Simulation summary

According to hybrid DFT (HSE06), tetragonal YNbO$_{4}$ has a calculated minimum direct band gap of 5.744 eV. Experiment gives YNbO4 (monoclinic fergusonite, C2/c) a band gap of 4.55 eV (powder, UV-vis diffuse reflectance).
According to HSE12, a (100) slab of KLiZnTe$_{2}$ in C2/m (film 18.0 angstroms in thickness) has a calculated minimum direct band gap of 2.673 eV.
At the hybrid DFT (HSE06) level, a (010) slab of SrY$_{2}$Te$_{4}$ in Cmcm (film 14.2 angstroms in thickness) shows a calculated minimum direct band gap of 0.495 eV.
According to rev-vdW-DF2, a sheet of beta-InSe in P63/mmc (1 layer) has a calculated minimum direct band gap of 1.575 eV. In experiments on bulk InSe (P63/mmc), the band gap is 1.28 eV.
According to HSE12s, a (11-20) slab of Cs$_{2}$KI$_{3}$ in P-3m1 (film 10.5 angstroms in thickness) has a calculated minimum direct band gap of 4.410 eV.
According to HISS, a (11-20) slab of CsScS$_{2}$ in P6$_{3}$/mmc (film 7.7 angstroms in thickness) has a calculated minimum direct band gap of 3.689 eV.
At the PBEsol+D3 level, a (100) slab of TlSe-type KInS$_{2}$ in I4/mcm (film 15.4 angstroms in thickness) shows a calculated minimum direct band gap of 2.227 eV.
According to HSEsol, Mg$_{6}$SSe$_{5}$ in C2/m has a calculated minimum direct band gap of 2.821 eV.
According to DFT (PBEsol), the (10-11) surface of SrMg2P2O8 in P-3 (7.8 Å film) has a calculated minimum direct band gap of 4.378 eV.
According to hybrid DFT (HSE06), a (110) slab of chalcopyrite ZnSnN$_{2}$ (film 6.7 angstroms in thickness) has a calculated minimum direct band gap of 1.614 eV.
At the GW (G₀W₀@PBEsol) level, a (100) slab of BaAl$_{2}$Te$_{4}$ in P4/nbm (film 12.7 angstroms in thickness) shows a calculated minimum direct band gap of 3.313 eV.
According to DFT (PBEsol), a (001) slab of CuSnBiSe$_{3}$ in P2$_{1}$/m (film 8.8 angstroms in thickness) has a calculated minimum direct band gap of 0.832 eV.